With DD-RSH-CAM, we obtain for strontium zirconium oxide (R3c, rhombohedral) (with the lattice vectors of SrTiO3) a calculated lowest direct bandgap of 7.249 eV. Calculations on NiPd5Ru6 (Immm, orthorhombic) with PBEsol yield an E_form of 0.3 eV per atom. Calculations on carbon dioxide (Pa-3, cubic) with r²SCAN-L (remark: doubtful) yield a directional harmonic mean hole mass ⟨1/mh*⟩⁻¹ of 5.605 m₀. Calculations on FeAlAu2O4 (R-3m, rhombohedral) with HISS yield a max. atomic spin moment ms of 4.210 μ_B. Calculations on SnLi8 (I4/mmm, tetragonal) with PET-OMat-S (machine-learned potential) yield an atomic volume of 19 Å^3/atom. Calculations on SrNiO2 (P4/mmm) with RPA@r²SCAN (remark: doubtful: it includes the strain energy of another functional's geometry) yield an E_form of -2.0 eV per atom. With SevenNet-0 (machine-learned potential), we obtain for Hf5BSn3 (P63/mcm) a softest optical mode frequency at q = 0 (negative if unstable) of 48.11 cm-1. With r²SCAN, we obtain for Pt4MoTa (Pmmm, orthorhombic) (with the lattice vectors of VMoPt4) an average nearest-neighbor distance of 2.724 Å and an avg. NN distance at the Ta site (12 neighbors) of 2.762 Å. Calculations on Hf4TeS (Amm2, orthorhombic) with PET-OMAD-S (machine-learned potential) yield a S-wave velocity of the polycrystalline material of 2.421 km s⁻¹ and a Debye temperature (elastic) of 290.4 K. With PBEsol, we obtain for Cu2YAs2 (P-3m1, trigonal) a density of 6.732 g/cm3, an average nearest-neighbor distance of 2.492 Å, a lattice constant a of 4.027 Å, a cell parameter along the c axis of 6.425 Å and an avg. NN distance at the Y site (6 neighbors) of 2.880 Å. With PBEsol, we obtain for InCoRh2 (I4/mmm, tetragonal) an E_form of 0.0 eV per atom. With PBEsol, we obtain for IrFe5 (Amm2, orthorhombic) (remark: doubtful) a net spin moment of 0.0 Bohr magnetons per atom. Calculations on Ir8Ni3 (C2/m) (at 2.5 GPa) with PBEsol yield a calculated electronic band gap of 0.0 eV. Calculations on Cu3BaO4 (Cmmm, orthorhombic) (-2.25% strain applied along the [100] axis) with r²SCAN yield a lattice constant a of 5.393 Å. When Cu3BaO4 (Cmmm) is measured, a = 5.54, b = 10.97, c = 3.94 Å (diffraction, on the paper's own axes). Calculations on Cr3Si-type PtMo3 with HSE12s (remark: doubtful: the cells may be in different spin or electronic states, so their differences needn't come from the stated change) yield a D(E) averaged from about 0.2 eV below to about 0.2 eV above EF of 0.624 states/eV per atom. Calculations on B4NP2As (P3m1, trigonal) with r²SCAN (remark: doubtful: the gap is so narrow that the bands may be inverted) yield an electron effective mass of 0.27 m₀. Calculations on Ag3Pt (Pm-3m, cubic) (+1.2% shear, axes [001] and [110]) with AM05 yield a D(E) averaged from about 0.2 eV below to about 0.2 eV above EF of 0.286 states/eV per atom, an average electron speed at the Fermi level of 8.462 10⁵ m/s, a strain-induced change in total energy of 0.415 meV atom⁻¹ and a shear stress of 0.746 GPa. With HSE06, we obtain for GaPdW4S8 (F-43m, cubic) a softest optical mode frequency at q = 0 (negative if unstable) of 26.40 cm-1. Calculations on H6VO3F3 (R3m, rhombohedral) (under 6 GPa) with LDA+U yield a net spin moment of 0.2 Bohr magnetons per atom. Calculations on In2ScAlO6 (C2/m) with SCAN yield an electron effective mass of 0.32 m₀. With r²SCAN, we obtain for NiBaGe2 (Cmcm, orthorhombic) a density of 6.511 g/cm3, an average nearest-neighbor distance of 2.650 Å, a lattice constant a of 4.652 Å, a unit-cell parameter b of 17.54 Å, a cell parameter along the c axis of 4.267 Å and an avg. NN distance at the Ba site (15 neighbors) of 3.414 Å. With PBEsol, we obtain for Al3Mn (P42/mnm, tetragonal) (biaxially strained by +1.6% in the (001) plane, cell otherwise fixed) an average nearest-neighbor distance of 2.438 Å, a min. Mn–1NN distance of 2.437 Å and a d_max from Mn to its first coordination shell of 2.505 Å. Calculations on B2PAs (I-42d, tetragonal) (+1.6% strain applied along the [001] axis) with optB88-vdW yield a calculated lowest direct bandgap of 1.633 eV. Calculations on Au3LiNa2C6 (R32, rhombohedral) with AM05 yield an electron effective mass of 0.32 m₀. With r²SCAN, we obtain for TiScCaBaO6 (F-43m, cubic) a density of 4.672 g/cm3, an average nearest-neighbor distance of 2.140 Å, a lattice constant a of 8.045 Å and an avg. NN distance at the Ca site (12 neighbors) of 2.845 Å. Calculations on Ga2Al2InP3As2 (Cm, monoclinic) with OFR2 yield a calculated lowest direct bandgap of 1.533 eV. Calculations on Be5Cd3S4Se4 (P3m1, trigonal) (under 12 GPa) with sX-LDA yield a calculated electronic band gap of 1.1 eV. Calculations on Rb2SeCl6 (Fm-3m) with LDA yield a directional harmonic mean hole mass ⟨1/mh*⟩⁻¹ of 2.381 m₀. With PET-MAD-S 1.6 (machine-learned potential), we obtain for ZnLi2SiS2Te2 (C2, monoclinic) a bulk elastic modulus of 39 GPa. With PET-OMat-S (machine-learned potential), we obtain for AlB2-type titanium diboride an E_form of -1.0 eV per atom. Measurements on it find a formation enthalpy of -70 kcal/mol (298 K). With LDA, we obtain for SrPbAsSbO6 (F-43m, cubic) (remark: doubtful) a directional harmonic mean hole mass ⟨1/mh*⟩⁻¹ of 0.705 m₀. Calculations on Zn2In2N2SO (Pm) with r²SCAN yield a directional harmonic mean hole mass ⟨1/mh*⟩⁻¹ of 0.225 m₀.